Computed values

We ran BEEF-vdW on Au2PdSn4 in C2/m and found that its calculated band gap is 0.00 eV.

We ran HISS on the (11-20) surface of Ba2Pd6GaAl in R-3 (13.3 Å film) and found that its calculated band gap is 0.00 eV.

We ran N12-SX on LaTlSSe in R3m and found that its calculated band gap is 2.66 eV.

When F3In2 in C2/m is calculated with LAK, the calculated band gap is 1.49 eV.

We ran HSEsol on the (10-10) face of Al3FeSn2Y3 in P-62m (18.6 Å thin film) and found that its calculated band gap is 0.00 eV.

We ran TM on ordered CsPbI0.75Cl2.25 in Pm and found that its calculated band gap is 2.73 eV.

When YBiO3 in R-3 is calculated with LDA, the calculated band gap is 2.68 eV. As measured, YBiO3 (defective fluorite-type cubic, Fm-3m) has a smallest direct gap of 3.6 eV (film, spectroscopic ellipsometry and optical transmission).

We ran r2SCAN+D3(BJ) on Mo2ReSSe5 in Cm and found that its calculated band gap is 0.00 eV.

We ran HSE06 on Sc2O in P-3m1 and found that its calculated band gap is 0.00 eV.

When ordered In0.25Al0.75P0.75Sb0.25 in Cm is calculated with LDA, the calculated band gap is 0.30 eV.

When the (100) face of AlLaPtSi2 in I4mm (8.7 Å thin film) is calculated with BEEF-vdW, the calculated band gap is 0.00 eV.

When the (001) face of InPd2 in Pnma (12.4 Å thin film) is calculated with HSE12s, the calculated band gap is 0.00 eV.

When the (110) face of PdTa5 in P4/mmm (9.3 Å thin film) is calculated with r²SCAN, the calculated band gap is 0.00 eV.

When CoPd in R-3m is calculated with HSE12s, the calculated band gap is 0.00 eV. In the lab, Pd0.5Co0.5 (alloy) shows a band gap of 0 eV (metallic, no gap).

We ran HISS on CLa6O5 in C2/m and found that its calculated band gap is 0.00 eV.

We ran r2SCAN+D3(BJ) on Se6Sn2V in C2/m (remark: doubtful: the cells may differ in a second way, such as a distortion that only some of them made, so their differences needn't come from the stated change) and found that its calculated band gap is 0.00 eV.

We ran HSE12s on N2OZr2 in C2/m and found that its calculated band gap is 3.07 eV.

We ran r²SCAN on the (110) face of NbRhSb in F-43m (8.7 Å thin film) and found that its calculated band gap is 0.17 eV.

When the (001) face of Ag4CaP2 in P42/mnm (4.1 Å thin film) is calculated with HSE06, the calculated band gap is 1.21 eV.

When CoGeNi in Pmc21 is calculated with HISS, the calculated band gap is 0.00 eV.

When ordered Ga0.5Al0.25In0.25Se0.5S0.5 in Cm is calculated with r2SCAN+D3(BJ), the calculated band gap is 1.44 eV.

When ordered ZnSe0.5Te0.125S0.375 in R3m is calculated with HSE06, the calculated band gap is 2.08 eV.

We ran HISS on the (0001) face of Rh3Ru in P63/mmc (4.3 Å thin film) and found that its calculated band gap is 0.00 eV.

When the (100) face of Ag3Ca2In2 in C2/m (10.2 Å thin film) is calculated with r²SCAN, the calculated band gap is 0.00 eV.

We ran PBEsol on Al4NiRh2Ru in Amm2 and found that its calculated band gap is 0.00 eV.

When DyIn5PdY2 in Amm2 is calculated with PBEsol+DMFT (remark: 4f levels left out), the calculated band gap is 0.00 eV.

When a (100)-oriented slab of MnTa2W (~9 Å slab cut parallel to {110} of the cubic parent structure, with Fe occupying the outermost Mn sites) is calculated with r²SCAN, the calculated band gap is 0.00 eV.

When ordered Sc4FeIn0.5Ga2.5 in I4/mmm is calculated with PBEsol, the calculated band gap is 0.00 eV.

We ran HSE06 on NbO5V in P21/m and found that its calculated band gap is 3.53 eV.

We ran HSE12 on the (001) face of Br4I2K2Ti in C2/m (12.5 Å thin film) and found that its calculated band gap is 2.81 eV.

We ran PBEsol+DMFT on the (010) surface of TiPdSi in Pnma (7.5 Å film) and found that its calculated band gap is 0.00 eV.

We ran PBEsol on Cu2In2Pb3 in P2/m and found that its calculated band gap is 0.00 eV.